Q: What does GW (G0W0 from PBE) give for MoSeTe [P-6m2] (+1% biaxial strain in the (0001) plane) (remark: doubtful)?
A: The calculated band gap Eg is 0.63 eV.

Q: What does GGA-PBEsol give for Cu4Al3GaO8 [P-3m1]?
A: The calculated min. direct gap is 2.311 eV.

Q: What does GGA-PBEsol give for Be2CsBO3F2 [R32]?
A: The ρ_calc is 3.374 g/cc, the mean nearest-neighbour distance is 1.625 Å, the a is 4.466 Å, the unit-cell parameter c is 21.18 Å and the mean bond length between the Cs site and its 6 nearest neighbours is 2.950 Å.
In the lab, Be2CsBO3F2 (R32) shows a = 4.457, c = 21.31 Å (293 K, diffraction).

Task: estimate the r²SCAN result for PdAuSn8 intermetallic [C222].
Answer: electronic density of states near the Fermi level (within about 0.2 eV) 0.371 states/eV per atom

Q: What does rigid-ion Morse (force field) give for zinc tin oxide (Zn2Sn3O8) [P63mc] (-2% biaxial strain in the (0001) plane)?
A: The V/N is 11.8 Å³/atom.

Q: What does GGA-PBE give for niobium monocarbide [P-6m2] (on the lattice of NbN)?
A: The in-plane ρλ product is 6.576 10⁻¹⁶ Ω m² and the ρ × λ parallel to the c axis is 7.416 10⁻¹⁶ Ω m².

Q: What does GGA-PBE give for scandium gallium aluminum oxide (ScGaAl2O6) [R3]?
A: The CBM effective mass is 0.43 m₀.

Q: What does EAM (force field) give for Co4Ni3Cu intermetallic [Pmmm] (-3% uniaxial strain along [010])?
A: The V/N is 11.1 Å³/atom.

Q: What does GGA-PBE give for ZnMgGe2O6 [Cm] (remark: doubtful: it includes the strain energy of another functional's geometry)?
A: The formation energy is -1.79 eV atom⁻¹.

Task: estimate the GGA-PBEsol result for zinc gallium aluminum oxide (ZnGaAlO4) [Imma] (+2.4% biaxial strain in the (001) plane).
Answer: calculated band gap Eg 3.01 eV

Task: estimate the r²SCAN+D3(BJ) result for ordered Zr0.5Ti0.5I4 [C2] (-0.5% biaxial strain in the (100) plane).
Answer: V/N 39.0 Å³/atom

Task: estimate the optB88-vdW result for MgMn2SbBi [P3m1].
Answer: electronic density of states near the Fermi level (within about 0.2 eV) 0.989 states/eV per atom, spin polarisation of the electronic states near the Fermi level 5.94 % and maximum atom-resolved spin moment 1.378 μ_B

Task: estimate the GGA-PBE result for iron platinum [R-3m] (spins alternating (11-20) planes).
Answer: net spin moment 0.00 μB per atom
When FePt (L1_0, P4/mmm) is measured, the saturation moment per atom is 1.7 μB (approximate value, magnetometry).

Q: What does GGA-PBEsol give for matlockite PbFCl?
A: The εs is 37.1.

Q: What does r²SCAN give for indium(III) oxide [C2/m]?
A: The a is 12.14 Å, the b is 3.313 Å, the unit-cell parameter c is 6.876 Å, the ρ_calc is 6.949 g/cc, the mean nearest-neighbour distance is 2.090 Å and the conventional unit-cell parameter β is 106.3 °.
In the lab, In2O3 (D5_3, Ia-3) shows a density of 7.179 g/cm³.

Task: estimate the vdW-DF2 result for PdCd3 intermetallic [Pm-3m] (-1.5% uniaxial strain along [001]) (remark: without LO-TO splitting).
Answer: highest Γ-point phonon frequency 133 cm-1

Q: What does GGA-PBE give for TaNi3 [Pmmn] (-3.6% uniaxial strain along [010])?
A: The electronic density of states near the Fermi level (within about 0.2 eV) is 0.592 states/eV per atom, the energy difference ΔE with respect to the unstrained lattice is 17.19 meV atom⁻¹ and the uniaxial normal stress (compression negative) is -12.89 GPa.

Q: What does MACE-MPA-0 (machine-learned potential) give for lead bismuth zirconium oxide (PbBi2ZrO6) [R32]?
A: The wavenumber of the lowest-lying optical phonon at the Brillouin zone centre (negative if imaginary) is -253.9 cm-1.

Task: estimate the GGA-PBEsol result for In4AlPAs4 [Cm] (-3% biaxial strain in the (010) plane).
Answer: energy difference ΔE with respect to the unstrained lattice 17.76 meV atom⁻¹ and average of the two in-plane principal stresses (tension taken as positive) -3.595 GPa

Task: estimate the GGA-PBEsol result for zinc indium tin oxide (ZnIn2SnO6) [P-6m2].
Answer: formation energy -1.47 eV atom⁻¹

Q: What does PET-OMAD-S (machine-learned potential) give for Mg2HgSe2S [Cmc21]?
A: The bulk modulus B is 49 GPa.

Task: estimate the PET-OMAD-S (machine-learned potential) result for ruthenium niobium vanadium nitride (Ru2NbVN4) [Cm] (+1.2% biaxial strain in the (001) plane).
Answer: V/N 9.8 Å³/atom

Q: What does GGA-PBEsol give for Sr2GeMnO6 [P-3m1] (remark: not the ground state)?
A: The wavenumber of the lowest-lying optical phonon at the Brillouin zone centre (negative if imaginary) is -57.53 cm-1.

Q: What does PBE+D3 give for trigonal Te [P3121]?
A: The Hill-averaged shear modulus GH is 22.39 GPa, the VRH-averaged elastic modulus E is 55.71 GPa, the elastic stiffness coefficient c11 is 56.14 GPa, the elastic stiffness coefficient c12 is 11.99 GPa, the elastic stiffness coefficient c13 is 33.16 GPa and the elastic stiffness coefficient c33 is 77.95 GPa.
Experiment gives it a shear modulus of 16 GPa (trigonal), a Young's modulus of 40 GPa (hexagonal), a C11 of 32.57 GPa (single crystal), a C12 of 9.1 GPa (single crystal), a C13 of 24.9 GPa (trigonal, single crystal, 298 K) and a C33 of 70 GPa (trigonal, single crystal).